Simulation summary

| formula | symmetry | case | lab value | theory | remark | result |
|---|---|---|---|---|---|---|
| Rb2UO4 (rubidium uranate) | I4/mmm, tetragonal | - | - | r²SCAN | - | shear modulus 27 GPa; Young's modulus 70 GPa |
| PdSe2O5 | C2/c | - | volume 14.49 Å³/atom (193 K, diffraction) | r2SCAN+rVV10 | - | volume 14.3 Å³ per atom |
| Zr2Be2I (0001) surface | P63/mmc, hexagonal | - | - | r²SCAN | - | work function 3.56 eV |
| KIn2 | Imma | - | - | r2SCAN+rVV10 | - | shear modulus 13 GPa; Young's modulus 34 GPa |
| LuGeO3 | P41212 | - | - | HSE | - | calculated least direct gap 4.94 eV; calculated band gap with spin-orbit coupling 4.91 eV |
| Na5Ta12N20 (201) surface | C2/m, monoclinic | - | - | r²SCAN | - | surface energy 1.08 J/m² |
| Ba4Ag3Si20 (111) surface | P-43n, cubic | - | - | r²SCAN | - | surface energy 0.86 J/m² |
| Ga15PbSnSb15 | Cm, monoclinic | gap: own, wavelength: 589, thickness: 500 | - | r2SCAN with independent particles and HSEsol's gap, at long wavelengths | - | long-wave refractive index by independent particles 3.97; long-wave birefringence by independent particles 0.066 |
| WP4O12 | I-4 | - | - | r²SCAN | - | shear modulus 30 GPa; Young's modulus 78 GPa |
| IrF3 | Im-3 | (111) surface | - | r2SCAN+rVV10 | may be polar | surface energy 1.20 J/m² |
| NaNbN2 | R3 | - | - | r²SCAN | - | net magnetic moment 0.00 μB per atom |
| Ta4PtZn2 | Cmmm | (011) surface | - | r²SCAN | - | work function 4.22 eV |